Simulation summary

Li8O3S [P-42m] was studied in DFT-PBEsol, where its calculated VBM–CBM gap equals 2.5 eV. Ca3AsSb [Pm-3m] (+2.4% axial strain in the [110] direction) was studied in PBE+SOC, where its calculated VBM–CBM gap equals 0.2 eV. Within DFT-r2SCAN, a nanosheet of Re2S2SeTe is found to have a D(E) averaged from about 0.2 eV below to about 0.2 eV above E_F of 0.224 states/eV per atom. Within GFN1-xTB (tight binding), TiS2 (titanium disulphide) [P-3m1] (remark: doubtful: it relaxed to a cell whose proportions differ from the given one's by over 8%) is found to have a volume per atom of 17 Å³/atom. As measured, it has a volume of 19.14 Å³/atom (diffraction). SnCd4S3Te2 [I4mm] (at 0.5 GPa) was studied in PET-OMat-S (machine-learned potential), where its volume per atom equals 25 Å³/atom. SnSi2 [Fm-3m] was studied in DFT-PBEsol, where its volume per atom equals 23 Å³/atom. cubic tungstia was studied in rSCAN, where its volume per atom equals 14 Å³/atom. As measured, WO3 (P21/c) has a volume of 13.22 Å³/atom (diffraction). ZrHfSr2O6 [P4/mmm] (at 8 GPa) was studied in DFT-PBEsol, where its calculated smallest direct gap equals 3.700 eV.